Simulation summary

compound	space group	system	functional	remark	result	measured
cubic Laves phase NbCo2	-	+2% biaxial strain in the (001) plane	PET-MAD-S 1.6 (machine-learned potential)	-	V/N 13 Å^3/atom	unstrained NbCo2 (Fd-3m): volume 12.95 Å³/atom (diffraction)
ordered NbAs0.5P0.5	#44	-	DFT (PBEsol)	doubtful	density of states N(E) averaged over approximately EF ± 0.2 eV 0.173 states/eV per atom; Fermi-surface average of vF 3.134 10⁵ m/s	-
Ti3VO6	R3	+2.25% uniaxial strain along [11-20]	DFT (PBEsol)	-	mean transverse normal strain -0.782 %	-
FeCoPtNi	#47	+1.6% biaxial strain in the (010) plane	revTPSS	-	density of states N(E) averaged over approximately EF ± 0.2 eV 0.549 states/eV per atom; Fermi-surface average of vF 4.360 10⁵ m/s; spin polarization near the Fermi level -33.70 %; maximum atom-resolved spin moment 2.923 μ_B	-
CsMnI3	#194	-	SevenNet-l3i5 (machine-learned potential)	-	formation energy from the elements -1.0 eV/atom	-
InSbTe3	#8	-	vdW-DF-cx	-	calculated energy gap 0.0 eV	-
lithium niobite (LiNbO2)	-	+2% biaxial strain in the (0001) plane	DFT (PBEsol)	-	V/N 10 Å^3/atom	unstrained LiNbO2 (P63/mmc): volume 9.66 Å³/atom (diffraction)
Sr2NCl	#166	-	HSE06@PBE	-	calculated min. direct gap 3.015 eV	-
ordered Sn0.75Si0.25O2	#148	+0.5% biaxial strain in the (0001) plane	optB88-vdW	-	V/N 11 Å^3/atom	-
In2Si2O7	C2/m	+1.2% uniaxial strain along [100]	DFT (PBEsol)	-	V/N 12 Å^3/atom	unstrained In2Si2O7 (C2/m): volume 11.89 Å³/atom (300 K, diffraction)
AgCuCrF6	#102	-	PBE+U	-	formation energy from the elements -2.2 eV/atom	-
CuH4CoO4	#2	-0.8% uniaxial strain along [100]	rVV10	-	maximum atom-resolved spin moment 2.553 μ_B; E_strain 0.096 meV/atom; longitudinal stress in uniaxial tension (+) or compression (−) -0.525 GPa	-
LaCoO2Te	#25	-	CHGNet 0.3.0 (machine-learned potential)	doubtful: it relaxed to a cell whose proportions differ from the given one's by over 8%	V/N 20 Å^3/atom	-
Pd2Si	P-62m	-	r2SCAN meta-GGA	-	unit-cell parameter a 6.474 angstrom; cell length c 3.510 angstrom; theoretical density 9.420 g cm⁻³; mean NN distance 2.462 angstrom; min. Pd–1NN distance 2.413 angstrom; longest center-to-vertex distance in the Pd coordination polyhedron 2.854 angstrom	a = 6.528, c = 3.437 Å (Fe2P type (C22), Si-rich limit), density 9.46 g/cm³ (hexagonal, large cell)
wurtzite SiC	-	started as wurtzite	Tersoff (force field)	-	structural energy difference relative to the P3m1 form 0.00 meV/atom	-
FeSe	#194	spins ferromagnetic	MS2	-	density of states N(E) averaged over approximately EF ± 0.4 eV 0.655 states/eV per atom; spin polarization near the Fermi level 41.19 %; maximum atom-resolved spin moment 0.410 μ_B	-
rock-salt BaS	Fm-3m	-	HSE06 hybrid DFT	-	calculated min. direct gap 3.330 eV	smallest direct gap 3.94 eV (NaCl structure, 2 K, at X)
high-temperature tetragonal NbPO5	-	+4.5% shear strain between [001] and [100]	DFT (PBE)	-	harmonic mean of the directional hole effective masses 2.181 mₑ; E_strain 2.823 meV/atom; shearing stress 1.591 GPa	-
ordered Ge0.5Si0.5O2	#65	+2% uniaxial strain along [100], other dimensions held	mBJ	-	calculated energy gap 4.6 eV	-
FeCoNi	#44	-2% uniaxial strain along [100]	DFT (PBEsol)	-	density of states N(E) averaged over approximately EF ± 0.2 eV 1.107 states/eV per atom; Fermi-surface average of vF 2.500 10⁵ m/s; spin polarization near the Fermi level -61.20 %; maximum atom-resolved spin moment 2.457 μ_B; E_strain 3.385 meV/atom; longitudinal stress in uniaxial tension (+) or compression (−) -5.409 GPa	-
MnFe2Ni9	#123	+3% biaxial strain in the (110) plane	SevenNet-l3i5 (machine-learned potential)	-	E_strain 20.43 meV/atom; mean in-plane normal stress in the tension-positive convention 9.686 GPa	-
AlF3	Pm-3m	-	GW (G0W0@PBE)	-	calculated energy gap 12.1 eV	AlF3 (R-3c): band gap 11.0 eV (approximate value)
WTe2	R3m	-	rVV10	-	lowest ω_opt(Γ) (< 0 if imaginary) 116.2 cm⁻¹	-
VSi3C4	P3m1	on the lattice of TaSi3C4	DFT (PBEsol)	-	mean NN distance 1.928 angstrom; average distance from the V site to its 4 nearest neighbors 1.977 angstrom	-
ordered SnSe0.5S1.5	-	free-standing 2D crystal	DFT (PBE)	without LO-TO splitting	ω_max(Γ) 328 cm⁻¹	-
BeO	#216	-	HSE06@PBE	-	calculated min. direct gap 9.458 eV	BeO (P63mc): band gap 10.6 eV
Ga2AlPAs2	#119	+0.75% uniaxial strain along [100]	DFT (PBEsol)	-	cell length c 16.73 angstrom; theoretical density 4.378 g cm⁻³; mean NN distance 2.413 angstrom; min. P–1NN distance 2.381 angstrom; longest center-to-vertex distance in the P coordination polyhedron 2.387 angstrom; mean transverse normal strain -0.177 %	-
MgCd2SeTe2	#156	-1.6% uniaxial strain along [1-100]	DFT (PBEsol)	doubtful	⟨ε∞⟩ 7.528; directionally averaged long-wavelength refractive index 2.744	-
InScNP	#156	-	PET-OMAD-S (machine-learned potential)	without LO-TO splitting	ω_max(Γ) 466 cm⁻¹	-
Pb2CdSeTe2	I4mm	+3% biaxial strain in the (001) plane, other dimensions held	r2SCAN meta-GGA	-	E_strain 17.11 meV/atom; mean in-plane normal stress in the tension-positive convention 2.796 GPa	-
GaInAl2N4	#10	-	MACE-MPA-0 (machine-learned potential)	without LO-TO splitting	ω_max(Γ) 680 cm⁻¹	-
Hg2Zn2SeTe3	#160	-	PET-OMAD-S (machine-learned potential)	-	B0 46 GPa	-